We ran QSGW on tetragonal bismuth oxyselenide [#139] (on the r2SCAN structure) and found that its calculated E_gap is 1.35 eV.

Experimentally, YCu2 (Imma) has a = 4.308, b = 6.891, c = 7.303 Å (diffraction, on the paper's own axes). When orthorhombic YCu2 [#74] is calculated with r2SCAN meta-GGA, the unit cell dimension a is 4.259 Å, the unit-cell edge length b is 6.858 Å and the lattice constant c is 7.253 Å.

In the lab, Pd2TiSn (Fm-3m) shows a = 6.335 Å (cubic MnCu2Al-type full Heusler, 300 K, powder XRD). We ran DFT (PBE) on Heusler Pd2TiSn and found that its unit cell dimension a is 6.469 Å.

Experimentally, Cu2MnAl (Fm-3m) has an ordered moment of 4 μB (Heusler, for Mn). We ran SCAN on Cu2MnAl Heusler alloy and found that its spin moment of manganese is 3.67 Bohr magnetons.

When Mo2S3 [P21/m] is calculated with r²SCAN+D4, the unit cell dimension a is 6.106 Å, the unit-cell edge length b is 3.196 Å, the lattice constant c is 8.650 Å and the lattice angle β is 102.53 deg.

As measured, CsH (Fm-3m) has a band gap of 4.4 eV (at zero pressure). When rock-salt CsH [Fm-3m] is calculated with HSEsol, the calculated minimum direct energy gap is 3.04 eV.

In experiments on SmFeO3 (Pnma), the optical gap is 2.06 eV. When orthoferrite SmFeO3 is calculated with r²SCAN0 (remark: 4f levels left out), the calculated E_gap is 5.10 eV.

When Ba2ZnSi2O7 [C2/c] is calculated with revPBE (remark: of the electrons alone, at long wavelengths), the RI is 1.76 and the optical birefringence is 0.0268.

In the lab, MgCu2 (Fd-3m) shows a = 7.034 Å (C15). We ran vdW-DF2 on cubic MgCu2 [#227] and found that its unit cell dimension a is 7.214 Å.

We ran LAK on BaPd(IO3)4 [P1] and found that its unit cell dimension a is 5.842 Å, its unit-cell edge length b is 7.431 Å, its lattice constant c is 8.295 Å, its unit-cell parameter α is 105.38 deg, its lattice angle β is 95.14 deg and its γ is 111.99 deg.

When tetragonal ErAu2 [#139] is calculated with rev-vdW-DF2, the enthalpy of formation is -0.93 eV per atom.

When SrO (Fm-3m) is measured, the formation enthalpy is -590.4 kJ/mol (298 K). When rock-salt strontium oxide [#225] is calculated with optB88-vdW, the enthalpy of formation is -3.06 eV per atom.

We ran AM05 on tetragonal spinel trimanganese tetraoxide and found that its isotropic modulus of rigidity is 41.7 GPa, its isotropic modulus of elasticity E is 113 GPa, its polycrystalline Poisson's ratio ν is 0.350, its second-order elastic constant C11 is 238 GPa, its second-order elastic constant C12 is 95.4 GPa and its second-order elastic constant C13 is 92.6 GPa.

Experiment gives Cr2O3 (R-3c) a formation enthalpy of -1139.7 kJ/mol, or -2.3624 eV/atom (298 K). We ran r²SCAN+D3 on Cr2O3 [R-3c] and found that its enthalpy of formation is -2.45 eV per atom.

When Y3Ga5O12 (Ia-3d) is measured, the optical gap is 5.5 eV (295 K, absorption onset). We ran HSEsol on YGG (yttrium gallium garnet) and found that its calculated minimum direct energy gap is 5.44 eV.

As measured, WO3 (P21/c) has a volume of 13.24 Å³/atom (diffraction). When monoclinic tungsten(VI) oxide [#14] is calculated with vdW-DF-cx, the atomic volume is 13.1 A^3/atom.